{"compound": "CaCeAl2O6", "space_group": "R32", "system": "at 2 GPa", "method": "PET-OMat-S (machine-learned potential)", "V/N [Å3/atom]": 10}
{"compound": "ThB12", "space_group": "Fm-3m", "system": "+1.2% biaxial strain in the (111) plane", "method": "r2SCAN", "V/N [Å3/atom]": 9}
{"compound": "galena (PbS)", "system": "at 1 GPa", "measured": "PbS (Fm-3m) at ambient pressure: volume = 25.91 Å³/atom (150 K, diffraction)", "method": "r2SCAN", "V/N [Å3/atom]": 26}
{"compound": "ordered GaTe₀.₅Se₀.₅", "space_group": "P3m1, #156", "system": "+2.4% biaxial strain in the (0001) plane", "method": "PBE+D3(BJ)", "V/N [Å3/atom]": 28}
{"compound": "NbP", "space_group": "I4₁md, #109", "system": "+1% uniaxial strain along [001]", "method": "PET-OMat-S+D3(BJ) (machine-learned potential)", "V/N [Å3/atom]": 16}
{"compound": "NiPdCoFe", "space_group": "Pmm2, #25", "method": "MACE-MPA-0 (machine-learned potential)", "V/N [Å3/atom]": 13}
{"compound": "Cu₃Rh", "space_group": "Cmme, #67", "method": "PET-OMat-S (machine-learned potential)", "V/N [Å3/atom]": 13}
{"compound": "NaInO", "space_group": "P4/mmm, #123", "method": "PW91", "V/N [Å3/atom]": 18}
{"compound": "Al₆NiCoRu", "space_group": "P3m1, #156", "method": "MACE-MPA-0 (machine-learned potential)", "V/N [Å3/atom]": 16}
{"compound": "TaGe", "space_group": "Pm, #6", "method": "PBE", "V/N [Å3/atom]": 18}
{"compound": "ordered CrZr₀.₅Ti₀.₅N₂", "space_group": "Pmm2, #25", "method": "PBEsol", "V/N [Å3/atom]": 10}
{"compound": "Ta3VN4O4", "space_group": "Cm", "method": "r2SCAN", "V/N [Å3/atom]": 13}
{"compound": "VBiS₄", "space_group": "P6̄m2, #187", "system": "no spin", "method": "PBE+D3(BJ)", "V/N [Å3/atom]": 19}
{"compound": "AlNi₃", "space_group": "Pmmn, #59", "method": "PBEsol", "V/N [Å3/atom]": 11}
{"compound": "rock salt HfC", "method": "WC", "V/N [Å3/atom]": 12}
{"compound": "GaInS₃", "space_group": "C2/m, #12", "method": "r2SCAN", "V/N [Å3/atom]": 22}